Simulation summary

Ru5Co2 (space group C2/m, No. 12), FM configuration
functional: LDA
volume: 12.4 Å³ per atom

Ca2Ag2PbSn3 (space group Cm, No. 8), 0.5 GPa
functional: SOGGA
volume: 24.3 Å³ per atom

Ca2Sr2SiGe (space group P-4m2, No. 115)
functional: LDA
volume: 31.6 Å³ per atom

RhCo3Ni2 (space group Amm2, No. 38), under biaxial strain of +2.4% in the (001) plane
functional: PBEsol
volume: 11.3 Å³ per atom

Mn3Co2PtNi2 (space group Fmmm, No. 69)
functional: HSE06
remark: doubtful: the cell isn't fully relaxed
volume: 13.5 Å³ per atom

Ga4N2PAs (space group P3m1)
functional: MS-PBEl
volume: 16.4 Å³ per atom

rock-salt InP (space group Fm-3m, No. 225)
functional: MS0
volume: 20.7 Å³ per atom
experiment: InP (F-43m): volume 25.03 Å³/atom (diffraction)

NbPd6Cu (space group Cmmm, No. 65), Cmmm configuration
functional: r2SCAN
volume: 14.8 Å³ per atom